First-principles data

We ran mBEEF on trigonal In$_{4}$Al$_{2}$P$_{3}$Sb$_{3}$ (P3m1, no. 156) (uniaxially strained by +0.8% along [11$\bar{2}$0]) and found that its energy relative to the unstrained structure is 0.043 meV per atom and its uniaxial stress σ (positive in tension) is 0.545 GPa.
We ran PBEsol on NiAs-type MgSe (P63/mmc) (+1.5% biaxial strain in the (0001) plane) and found that its energy relative to the unstrained structure is 4.002 meV per atom and its avg. in-plane stress (+ = tension) is 2.110 GPa.
We ran PET-OMAD-S (machine-learned potential) on monoclinic SrTlClBr$_{2}$ (P2$_{1}$/m, no. 11) and found that its enthalpy of formation is -1.79 eV per atom.
When tetragonal Mn$_{3}$Ga is calculated with WC, the mean density of states in a window of roughly ±0.2 eV centred on E$_{F}$ is 0.766 states/eV per atom, the mean magnitude of the group velocity on the Fermi surface is 2.894 10⁵ m/s, the spin polarization near the Fermi level is -55.85 % and the maximum site-projected spin moment is 2.990 μB. In experiments on it, the ordered moment is 2 μB (powder, for Mn, neutron diffraction).
We ran PBEsol on orthorhombic ordered InAs$_{0.5}$Sb$_{0.5}$ (Pmm2, no. 25) (remark: without LO-TO splitting) and found that its highest-frequency Γ mode without LO–TO splitting is 212 cm^-1.
When RuAg4 (R-3m) (on the lattice of RuPt4) is calculated with HISS, the mean density of states in a window of roughly ±0.2 eV centred on E$_{F}$ is 0.271 states/eV per atom and the spin polarization near the Fermi level is -14.43 %.
When tetragonal YV$_{2}$Sn$_{2}$ (I4/mmm, no. 139) is calculated with HSE06 (remark: doubtful: the cell is unstable against strain in DFT), the Hill shear modulus is 40.18 GPa, the VRH Young's modulus is 107.2 GPa, the elastic stiffness coefficient c$_{11}$ is 126.0 GPa, the elastic stiffness coefficient c$_{12}$ is 103.7 GPa, the elastic stiffness coefficient c$_{13}$ is 75.82 GPa and the elastic stiffness coefficient c$_{33}$ is 216.1 GPa.
When MgScCu (Cmcm) (on the lattice of MgScPt) is calculated with HSE06, the mean density of states in a window of roughly ±0.2 eV centred on E$_{F}$ is 0.553 states/eV per atom.